Computed values

Ta3MoS8 in P63/mmc
functional: r²SCAN+rVV10
volume: 19 Å³ per atom

monoclinic Ca₁₆LuBi₃₁O₆₄ (calcium lutetium bismuth oxide) in Cm
functional: HSE06 hybrid DFT
computed band gap: 2.9 eV

As2Te2Se in C2/m
functional: r²SCAN+D4
computed band gap: 0.7 eV
measured: As2Te2Se (amorphous): optical gap = 0.83 eV (298 K, glass; edge at 15% transmission, 0.178 cm thick (absorption about 8 cm-1), optical transmission)

triclinic CeHf₇O₁₆ (cerium hafnium oxide) in P1
functional: r2SCAN meta-GGA
density: 9.92 g/cm³
energy above competing phases: 44 meV/atom
cohesive energy: 7.66 eV/atom

monoclinic PdNi₁₅Si₈O₃₂ in C2/m
functional: r²SCAN+U
density: 5.41 g/cm³
energy above competing phases: 28 meV/atom

trigonal EuZn₂Sb₂ (europium zinc antimonide) in P-3m1
functional: r²SCAN+rVV10
density: 6.75 g/cm³
energy above competing phases: -13 meV/atom
cohesive energy: 2.86 eV/atom
states at Fermi level: 0.12 per eV per atom

monoclinic ordered Mg₀.₈Zn₀.₂O in C2/m
functional: r2SCAN meta-GGA
remark: no self-trapped carrier was found
electron self-trapping energy: 0.00 eV

Zn2TiO4 in P4322
functional: r2SCAN meta-GGA
density: 5.34 g/cm³
energy above competing phases: 13 meV/atom
cohesive energy: 5.07 eV/atom
measured: Zn2TiO4 (spinel, Fd-3m): density = 5.295 g/cm³ (X-ray density)

monoclinic thallium molybdate in C2
functional: r2SCAN meta-GGA
volume: 20 Å³ per atom
measured: Tl2MoO4 (P-3m1): volume = 19.68 Å³/atom (350 K, diffraction)

hexagonal Zr₅ZnSb₃ (zirconium zinc antimonide) in P6₃/mcm
functional: r2SCAN meta-GGA
bulk modulus: 122 GPa

orthorhombic magnesium orthovanadate in Cmce, start: r²SCAN
functional: GW (G₀W₀@r²SCAN)
computed band gap: 5.9 eV
measured: optical gap = 3.85 eV (fundamental absorption boundary, optical absorption)

tetragonal intermetallic BaPdSn₃(112) slab in I4mm
functional: r2SCAN meta-GGA
surface energy: 0.6 J/m²